DFT results

HgAu2GeSe3S [Cm]
functional: HSE06+D3
computed least direct gap: 0.96 eV
computed band gap with spin-orbit coupling: 0.87 eV
density: 8.20 g/cm³
energy above competing phases: 109 meV/atom

PS [Pbcn]
functional: HSE06 hybrid DFT
computed least direct gap: 2.07 eV

talc-1A (Mg3Si4O10(OH)2)
functional: HSE06 hybrid DFT
computed least direct gap: 7.30 eV

iron diarsenide [Pnnm]
functional: HSE06 hybrid DFT
computed least direct gap: 1.74 eV
computed band gap with spin-orbit coupling: 1.31 eV
measured: band gap = 0.2 eV (marcasite, single crystal, electrical resistivity)

NaLa(CO3)2 [Pmc21]
functional: HSE06 hybrid DFT
computed least direct gap: 6.72 eV
computed band gap with spin-orbit coupling: 6.64 eV

CaCd4O5 [P-6m2]
functional: HSE06 hybrid DFT
computed least direct gap: 1.72 eV

ordered Sn0.5Ge0.5O2 [P21/c]
functional: HSE06 hybrid DFT
computed least direct gap: 3.14 eV
computed band gap with spin-orbit coupling: 3.14 eV
density: 6.68 g/cm³
energy above competing phases: 36 meV/atom

CuAlTeS [Cc]
functional: HSE06+D3
computed least direct gap: 2.48 eV
computed band gap with spin-orbit coupling: 2.43 eV
density: 4.78 g/cm³
energy above competing phases: 51 meV/atom

CuHg2GaS4 [Cm]
functional: HSE06 hybrid DFT
computed least direct gap: 0.69 eV
computed band gap with spin-orbit coupling: 0.68 eV
density: 5.92 g/cm³
energy above competing phases: 63 meV/atom

petzite (Ag3AuTe2)
functional: HSE06 hybrid DFT
computed least direct gap: 0.59 eV
measured: band gap = 0.58 eV (cubic petzite, powder, 300 K, UV-Vis-NIR diffuse reflectance)

YAl3N4 [Cm]
functional: HSE06 hybrid DFT
computed least direct gap: 4.30 eV
computed band gap with spin-orbit coupling: 3.72 eV

Sr4Al6O12S [I-43m]
functional: HSE06 hybrid DFT
computed least direct gap: 4.45 eV